Q: What does WC give for rocksalt MgO?
A: The volume is 9.4 Å³ per atom.
In the lab, it shows a volume of 9.35 Å³/atom (300 K, diffraction).

Task: estimate the PBEsol result for fluorite CdF2.
Answer: hole mass (harmonic mean over directions) 2.744 m_e, shear modulus (Hill average) 31.65 GPa, Young's modulus (Hill average) 86.63 GPa, elastic constant C11 182.1 GPa and elastic constant C12 73.40 GPa
Measurements on CdF2 (Fm-3m) find a shear modulus of 32.62 GPa (fluorite, 295 K, Hill average of single-crystal constants, ultrasonic pulse), a C11 of 184 GPa (fluorite, single crystal, 295 K) and a C12 of 67 GPa (cubic).